Calculated properties

Ga₃PtY₃ (P1̄), substitutional germanium on the gallium site (next to 1 Ga and 3 Pt), 1 in every 12 substituted
functional: optB88-vdW
remark: doubtful: it includes the strain energy of another functional's geometry
substitution energy: -0.12 eV

SrMgO2 (P3121)
functional: HSEsol
volume: 14.9 Å³/atom

ScYB₄ (P6/mmm), neutral vacancy on the yttrium sublattice, 24-atom host supercell, chemical potentials taken from the elemental phases
functional: TM
remark: doubtful: it includes the strain energy of another functional's geometry
formation energy: 4.69 eV

ZrSe₅ (Cmcm)
functional: SevenNet-l3i5+D3(BJ) (machine-learned potential)
volume: 25.6 Å³/atom

TiP2O6F2 (P-3m1), sheet, 1 layer
functional: HSE06+D3
electron affinity: 4.92 eV

(110) indium antimonide-IV surface (Cmcm), thickness t = 13.0 Å
functional: MS1
work function: 4.47 eV
experiment: InSb (F-43m): work function 4.75 eV (single crystal, (110) face, n-type)

beta-indium monoselenide (P6₃/mmc), substitutional tantalum on the indium site, 1 in every 16 substituted
functional: r²SCAN+D3(BJ)
calculated widest gap near the Fermi level: 0.292 eV
calculated gap between filled and empty levels: 0.179 eV
experiment: undoped InSe (P63/mmc): band gap 1.34 eV (12 K, photoluminescence)

Al₃In₂RhY₃ (P31m)
functional: HSE06
density of states within about 0.4 eV of the Fermi level: 0.308 states/eV per atom

Ni₂HfSi₂ (P4/nmm), neutral vacancy on the hafnium sublattice, supercell of 40 atoms
functional: GGA-PBEsol
density of states within about 0.4 eV of the Fermi level: 0.489 states/eV per atom

In5N2P2Sb (I-4m2)
functional: PET-OMAD-S (machine-learned potential)
remark: without LO-TO splitting
highest zone-center phonon frequency: 426 cm-1

ordered Hf₂.₅Ti₀.₅Co₂Li₃ (Amm2)
functional: MACE-MPA-0 (machine-learned potential)
shear modulus (Hill average): 28.62 GPa
Young's modulus (Hill average): 76.33 GPa
highest zone-centre vibration of the computed cell: 432.4 cm⁻¹
energy of mixing from Hf3Co2Li3 and Ti3Co2Li3 in the P-62m structure: 3.150 meV/atom
Poisson's ratio (Hill average): 0.333
longitudinal speed of sound in a polycrystal: 3.883 km/s

GaZn₃Pd₂Ir₄Fe₂Ti₄ (Fmm2)
functional: r²SCAN
formation energy: -0.60 eV/atom